DFT results

HSE06 run on monoclinic Sn₆GeSi₅ (Pm), substitutional Sb on the Sn site (site 3 of 6), substituted fraction x = 1/12 finished: density of states within about 0.4 eV of the Fermi level = 0.196 states/eV per atom
TM run on tetragonal Ru₆NbTa₂Ti₃ (P4mm), neutral Nb antisite on the Ti site (site 1 of 3), pure-element reservoirs, 24-atom supercell (remark: doubtful: it includes the strain energy of another functional's geometry) finished: formation energy = 1.30 eV
PBEsol+DMFT run on Ti3SiO (Cmcm) finished: largest lasting moment of a d shell in the paramagnet = 0.099 μB, largest instantaneous moment of a d shell = 1.614 μB
optB88-vdW run on orthorhombic Sc₇Ge₂Te₂(010) (Imm2), 20.6-Å-thick slab finished: calculated band gap = 0.00 eV
HSE06 run on tetragonal NbHfO₄ (P4̄2₁m), neutral vacant O site (next to 2 Hf and 1 Nb), pure-element reservoirs, 24-atom supercell (remark: doubtful: it includes the strain energy of another functional's geometry) finished: formation energy = 5.76 eV
PBEsol run on trigonal ThNa₂F₆ (P3̄1m) finished: volume = 15.7 Å³/atom
PBEsol run on SnInPd₄Ca₂, (101̄0)-oriented film, ~8 Å thick, outermost Ca replaced by Mg finished: work function = 4.01 eV
HSE06 run on monoclinic ordered Mg₀.₂Cd₀.₈S₀.₆Te₀.₄ (Cm) finished: lattice constant a = 7.498 Å, lattice constant b = 4.329 Å, lattice constant c = 17.95 Å, density = 4.750 g/cm³, mean distance to the nearest neighbour = 2.612 Å, mean distance from Te to its 4 nearest neighbours = 2.762 Å
DD-RSH-CAM run on wurtzite-derived BeSiN₂, substitutional Se on the Be site, 6.25% Se doping finished: calculated widest gap near the Fermi level = 4.215 eV, calculated gap between filled and empty levels = 4.215 eV
vdW-DF2 run on tetragonal CrTa₃ (P4/mmm), neutral B in an interstitial position, supercell of 32 atoms finished: density of states within about 0.4 eV of the Fermi level = 1.051 states/eV per atom
SevenNet-0 (machine-learned potential) run on tetragonal Al₃NiPtCo (P4/mmm), substitutional Li on the Ni site, substituted fraction x = 1/8 finished: substitution energy = 0.59 eV
r²SCAN+rVV10 run on monoclinic Mo₃S₂SeTe₃ (Cm) finished: calculated band gap = 0.80 eV
PBEsol run on tetragonal GaAgMg₂Se₄ (I4̄2m) finished: calculated smallest direct gap = 1.329 eV
r²SCAN+rVV10 run on tetragonal In₂AgMnSe₄ (I4̄2m) finished: density of states within about 0.4 eV of the Fermi level = 0.309 states/eV per atom, spin polarisation near the Fermi level = -28.09 %, largest spin moment on one atom = 4.367 μB
LDA run on rhombohedral Al₄Ga₃P₇ (R3), neutral vacant P site (next to 2 Al and 2 Ga), pure-element reservoirs, 28-atom supercell (remark: doubtful: it includes the strain energy of another functional's geometry) finished: formation energy = 4.18 eV
r2SCAN run on tetragonal Fe₃Ta₂Zr(101) (P4/mmm), 11.6-Å-thick slab finished: density of states within about 0.2 eV of the Fermi level = 0.724 states/eV per atom, spin polarisation near the Fermi level = 22.16 %, largest spin moment on one atom = 2.811 μB
PBEsol run on Li2TiO3 (C2/c), neutral O vacancy (site 1 of 2), 36-atom cell (remark: doubtful: the cell isn't fully relaxed) finished: net spin moment of the cell = 1.57 μB, largest spin moment on one atom = 0.283 μB
PBEsol run on tetragonal ordered RbLiS₀.₅Te₀.₅ (P4mm) finished: bulk modulus = 23 GPa
PBEsol run on tetragonal InTi₂ScC (P4/mmm), neutral vacant C site, pure-element reservoirs, 30-atom supercell finished: formation energy = 2.83 eV
BEEF-vdW run on TaZrHfS₆, substitutional P on the S site (next to 1 Hf and 2 Zr) in a sheet, substituted fraction x = 1/18 (remark: doubtful) finished: density of states within about 0.4 eV of the Fermi level = 0.327 states/eV per atom
r2SCAN run on orthorhombic Al₂Pd₅Np (Fmmm), neutral vacant Pd site (12-fold site), pure-element reservoirs, 32-atom supercell finished: formation energy = 1.74 eV
TM run on Ta2NbVO10 (P-4m2) finished: calculated band gap = 2.22 eV
PBEsol run on rock-salt LuSe finished: volume = 21.4 Å³/atom; vs measured: volume 21.67 Å³/atom (diffraction)
HSE06 run on Zn3SSe2 (I-4m2), (100) surface, 7.8 Å film finished: ionization energy = 6.41 eV
r2SCAN run on tetragonal PdTi₅Sb₂(100) (I4/mcm), 10.4-Å-thick slab finished: calculated band gap = 0.00 eV
PBEsol+DMFT run on cubic Ga₁₂FeY₄ (Im3̄m) finished: largest lasting moment of a d shell in the paramagnet = 1.115 μB, largest instantaneous moment of a d shell = 1.988 μB
vdW-DF2 run on IrB, (11-20) film, about 14 Å thick, with Ni for the outermost Ir finished: density of states within about 0.2 eV of the Fermi level = 0.326 states/eV per atom
PBEsol run on tetragonal SnPd₂La₂(100) (P4/mbm), 11.7-Å-thick slab finished: density of states within about 0.2 eV of the Fermi level = 0.557 states/eV per atom
r2SCAN run on monoclinic CuAuK₄As₂ (C2/m), neutral Cu self-interstitial, supercell of 32 atoms finished: largest shift of a host atom = 0.380 Å
HSE06 run on monoclinic Ti₂TaSi₃(100) (P2/m), 8.4-Å-thick slab (remark: doubtful: it includes the strain energy of another functional's geometry) finished: surface energy = 1.98 J/m2
r²SCAN+rVV10 run on SrNiH6 (R-3m) finished: calculated smallest direct gap = 2.945 eV
PBEsol run on Sc3Te4 (C2/m), (110) surface, 3.9 Å film finished: work function = 4.08 eV